PBE0 run on cubic nickel disulfide finished: bulk modulus B0 = 89 GPa; vs observed: bulk modulus = 109 GPa (vaesite, isothermal, linear P-V fit to 4 GPa, static compression)
optB86b-vdW run on Mn2BiO5 [Pbam, No. 55] finished: bulk modulus B0 = 151 GPa; vs observed: bulk modulus = 138 GPa (synchrotron powder XRD in diamond anvil cell)
r2SCAN+D3 run on Mg3Al2Si3O12 [Ia-3d] finished: bulk modulus B0 = 180 GPa; vs observed: bulk modulus = 175 GPa (garnet, 298 K)
vdW-DF3-opt2 run on hcp holmium finished: bulk modulus B0 = 44 GPa; vs observed: bulk modulus = 40.2 GPa (hcp, 300 K)
PBE+D3 run on hcp cadmium metal finished: bulk modulus B0 = 54 GPa; vs observed: bulk modulus = 46.7 GPa (hcp)
PBE+D3 run on disilicon dinitride oxide [Cmc21, No. 36] finished: bulk modulus B0 = 112 GPa
BLYP run on Nb2CAs MAX phase [P63/mmc] finished: bulk modulus B0 = 181 GPa; vs observed: bulk modulus = 224 GPa (MAX phase)
r2SCAN run on tetragonal titanium beryllide finished: bulk modulus B0 = 129 GPa; vs observed: bulk modulus = 123 GPa
r2SCANh, Reuss's bound, as under hydrostatic pressure run on chromium(III) oxychloride [Pmmn, No. 59] finished: bulk modulus B0 = 14 GPa; vs observed: bulk modulus = 29 GPa (orthorhombic FeOCl-type layered ambient phase, single crystal, single-crystal x-ray diffraction in diamond anvil cell)
HSE06 run on rock-salt lanthanum monotelluride finished: bulk modulus B0 = 60 GPa; vs observed: bulk modulus = 60.6 GPa
r2SCAN, Reuss's bound at 300 K run on alpha-BiBO finished: bulk modulus B0 = 30 GPa; vs observed: bulk modulus = 38 GPa (high-pressure powder XRD)
PBEsol run on terbium mononitride [Fm-3m, No. 225] finished: bulk modulus B0 = 173 GPa; vs observed: bulk modulus = 176 GPa (high-pressure X-ray powder diffraction to 43 GPa)
RPBE run on Ta2AlC MAX phase [P63/mmc] finished: bulk modulus B0 = 188 GPa; vs observed: bulk modulus = 251 GPa (MAX phase)
BLYP run on L10 IrNb finished: bulk modulus B0 = 231 GPa; vs observed: bulk modulus = 301 GPa (CuAu type)
r2SCAN+U, Reuss's bound at 300 K run on layered LiCoO2 [R-3m] finished: bulk modulus B0 = 148 GPa; vs observed: bulk modulus = 149 GPa
PBE run on kagome-staircase nickel orthovanadate finished: bulk modulus B0 = 131 GPa; vs observed: bulk modulus = 139 GPa (orthorhombic kagome staircase, 298 K, third-order Birch-Murnaghan fit, synchrotron X-ray diffraction)